Computed values

β-N2SZr2, point defect V(Zr)^{0}, pure-element reservoirs, 40-atom supercell / PBEsol / E_f: 11.55 eV
Au (Im-3m, #229) / PBE+D3(BJ) / near-Fermi-level density of states (DOS, window half-width ≈ 0.2 eV): 0.292 states/eV per atom / mean Fermi velocity ⟨v_F⟩: 13.76 10⁵ m/s
AgBrGaN (11-20) surface (R3m, #160), 5.0 Å slab / HSE06 / calculated minimum direct energy gap: 1.805 eV
Al2Ga3InSb6 (10-10) surface (P31m, #157), 6.6 Å slab / HSE06 / ionization energy: 5.35 eV
Co3PtRh2 (P1, #1) / r2SCAN+rVV10 / near-Fermi-level density of states (DOS, window half-width ≈ 0.4 eV): 0.848 states/eV per atom / spin polarisation near the Fermi level: -50.05 % / largest on-site spin moment: 2.198 μ_B
Bi2Sb2Se3Te3 (Cm) / PBE+D3(BJ) / calculated largest eigenvalue gap in the neighborhood of the Fermi level: 0.254 eV / calculated highest occupied to lowest unoccupied eigenvalue gap: 0.254 eV
Au3CuSn4 (P-3m1, #164), point defect As(Sn) (next to 3 Au and 3 Cu), 1-in-16 replacement / PBE+D3(BJ) (remark: doubtful: it includes the strain energy of another functional's geometry) / energy of substitution: 0.60 eV
TaNb2Al9 (Immm), (001) surface, 17.2 Å film / LDA / E_vac − E_F: 4.51 eV
thortveitite-type Mn2O7P2 / HSE03 / largest on-site spin moment: 4.627 μ_B
Al3Ir (11-20) surface (P6_3/mmc, #194), 10.7 Å slab / PBEsol / near-Fermi-level density of states (DOS, window half-width ≈ 0.2 eV): 0.238 states/eV per atom
SnGeSi4 (Cm), (010) surface, 6.0 Å film, hydrogen-capped / HSE06 / calculated minimum direct energy gap: 2.204 eV
AsCrP (100) surface (C2/m, #12), 10.9 Å slab / SevenNet-0 (machine-learned potential) / γ_surf: 1.05 J m⁻²
AsNb (100) surface (I4_1md, #109), 6.9 Å slab / HSE03 (remark: doubtful: the k-mesh, or the interpolation on it, may be too coarse) / E_vac − E_F: 4.64 eV
ordered AlP0.8As0.2 (R3m, #160), point defect V(Al)^{0} (site 3 of 5), supercell size: 70 atoms / r2SCAN+rVV10 / calculated largest eigenvalue gap in the neighborhood of the Fermi level: 1.188 eV / calculated highest occupied to lowest unoccupied eigenvalue gap: 0.267 eV
sellaite (F2Mg), (100) surface, 4.7 Å slab / SevenNet-0 (machine-learned potential) / γ_surf: 0.68 J m⁻²
BeZnO2 (I-42d), (110) surface, 9.0 Å film / PET-MAD-S 1.6 (machine-learned potential) / γ_surf: 1.28 J m⁻²
TaMo3S8 (P-6m2), neutral H interstitial, 36-atom cell, from the pure elements / PET-OMat-S (machine-learned potential) (remark: doubtful: it includes the strain energy of another functional's geometry) / E_f: 0.92 eV
C2TaV (P4/mmm, #123) / PBE / formation energy from the elements: -0.54 eV/atom
HNb (001) surface (I4/mmm, #139), 5.9 Å slab / PBEsol / E_vac − E_F: 3.94 eV
ordered InSe0.5S0.5 (P-3m1, #164), point defect In(S)^{0}, (0001)-oriented, in-plane biaxial strain of -1.5%, supercell size 32 atoms / PBE+D3(BJ) (remark: doubtful) / total magnetic moment per cell: 0.121 μ_B / largest on-site spin moment: 0.015 μ_B
InGaAl2N4 (P2221), neutral Ga-on-Al antisite (site 2 of 2), 32-atom cell, from the pure elements / PBE+D4 (remark: doubtful: it includes the strain energy of another functional's geometry) / E_f: 1.80 eV
Sn2GeSiO8 (Cmmm), neutral H interstitial, 24-atom cell / PBE / calculated largest eigenvalue gap in the neighborhood of the Fermi level: 1.185 eV / calculated highest occupied to lowest unoccupied eigenvalue gap: 0.000 eV
Sb4Se3Te3 (P1), neutral Sb vacancy (site 3 of 4), 30-atom cell / PBE+D3(BJ) / avg. 1NN radial relaxation around the defect (+ outward, − inward): -0.026 Å / largest host-atom relaxation distance: 0.229 Å
4H-S2Sn, ultrathin sheet, number of layers: 3 / PBE+D3 / ionization energy: 6.66 eV [lab value: S2Sn (P-3m1): ionisation energy 6.44 eV (single crystal, 300 K, slight surface contamination, possible band bending, XPS)]
α-cristobalite O2Si (001) surface (P4_32_12, #96), 5.3 Å slab / HSE06 / ionization energy: 9.15 eV [lab value: O2Si (amorphous): ionisation energy 9.4 eV]
fcc Ni (111) surface, 4.1 Å slab / LDA / near-Fermi-level density of states (DOS, window half-width ≈ 0.2 eV): 1.878 states/eV per atom / spin polarisation near the Fermi level: -81.86 % / largest on-site spin moment: 0.701 μ_B
Hf2S2Se4Zr (Cm, #8), ultrathin sheet, number of layers: 2 / TPSS / CBM depth below vacuum: 5.08 eV
glaserite-type K1.5Na0.5SeO4 (P-3m1, #164) / r2SCAN+rVV10 / atomic volume: 15.3 Å³/atom [lab value: volume 16.29 Å³/atom (diffraction)]
AgAu4 (10-11) surface (R-3m, #166), 10.1 Å slab / PBE / mean distance to the closest neighbouring atom: 2.854 Å / slab thickness between the outermost nuclei: 9.207 Å / minimum nearest-neighbour distance: 2.835 Å
NaCuSe (P4/nmm), (100) surface, 10.1 Å film / r2SCAN / calculated electronic band gap: 0.52 eV
Co2NiPtB2 (Fmm2) / PBE (remark: doubtful: it includes the strain energy of another functional's geometry) / ΔE_mix vs. Fmmm CoNiB and Fmmm CoPtB: -26.07 meV/atom
cinnabar-type HgSe (10-10) surface, 9.8 Å slab / r2SCAN+rVV10 / CBM depth below vacuum: 4.60 eV